DFT results

PET-MAD-S 1.6 (machine-learned potential) predicts that a sheet of Y4C4I3Br has an energy of mixing from YCI and YCBr as such sheets of 1.331 meV/atom.
DFT-PBE gives Al2Ga4As5Sb (P3m1) a lattice constant a of 4.107 Å and a lattice constant c of 20.38 Å.
MACE-MPA-0+D3(BJ) (machine-learned potential) predicts that a sheet of claudetite I (arsenious oxide) (1 ML) has a cleavage energy of 0.43 J/m².
HSEsol predicts that stishovite (silicon(IV) oxide) has a calculated smallest direct gap of 7.459 eV. Measurements on it find an optical gap of 8.75 eV (single crystal, 290 K, optical absorption threshold).